rVV10 gives Sb2SSeTe (space group R3m, rhombohedral) (-0.75% (0001) biaxial strain) a theoretical band gap of 0.6 eV.

SCAN predicts that SnSi5C2Ge4 (space group Cm, monoclinic) (uniaxial strain ∥ [100]: +0.8%) has a density of states N(E) averaged over approximately E_F ± 0.4 eV of 0.046 states/eV per atom, an E_strain of 0.505 meV/atom and an axial stress under uniaxial loading (tensile positive) of 1.201 GPa.

r²SCAN predicts that Sc2InGaO6 (space group R3) (+1.5% biaxial strain in the (0001) plane) has an E_strain of 5.780 meV/atom and an average in-plane stress (tensile positive) of 5.465 GPa.

GFN1-xTB (tight binding) predicts that BP (space group P63/mmc, hexagonal) has a theoretical band gap of 0.2 eV. In experiments on BP (F-43m), the band gap is 2.0 eV (300 K).

GGA-PBEsol predicts that Heusler AlTiNi2 has a D_calc of 6.455 g cm⁻³, a mean nearest-neighbor separation of 2.523 Å, an a of 5.826 Å and a ⟨d⟩ from the Ti site to its 8 NNs of 2.523 Å. In experiments on it, the density is 6.38 g/cm³ (DO3) and a = 5.87 Å.

PBEsol+D3(BJ) gives α-CsSnI3 (space group Pm-3m) a V/N of 44 Å³ per atom. Measurements on CsSnI3 (Pnma) find a volume of 43.59 Å³/atom (300 K, diffraction).

GGA-PBE predicts that PtFe2VSb8 (space group P2/m, monoclinic) has a formation energy per atom of -0.1 eV per atom.

PET-OMAD-S (machine-learned potential) predicts that Ga2InN2Sb (space group P3m1, trigonal) has a Voigt–Reuss–Hill shear modulus of 19.25 GPa, an isotropic Young's modulus in the Voigt–Reuss–Hill (VRH) scheme of 53.61 GPa, a C11 of 189.3 GPa, a C12 of 83.47 GPa, a C13 of 20.92 GPa and a C33 of 144.2 GPa.

PET-MAD-S 1.6 (machine-learned potential) gives La5Si3 (space group I4/mcm, tetragonal) (+1.2% shear, axes [100] and [001]) an E_strain of 0.376 meV/atom and a shear stress of 0.345 GPa.

GGA-PBEsol predicts that a nanosheet of ZrVSe4 has a work function φ of 5.5 eV.

revTPSS predicts that TiZrBa2O6 (space group P4/mmm, tetragonal) (uniaxial strain ∥ [110]: +1.5%) (remark: doubtful) has an effective mass of electrons of 0.70 m₀.

r²SCAN gives Ga2InAlO6 (space group R3, rhombohedral) an effective mass of electrons of 0.26 m₀.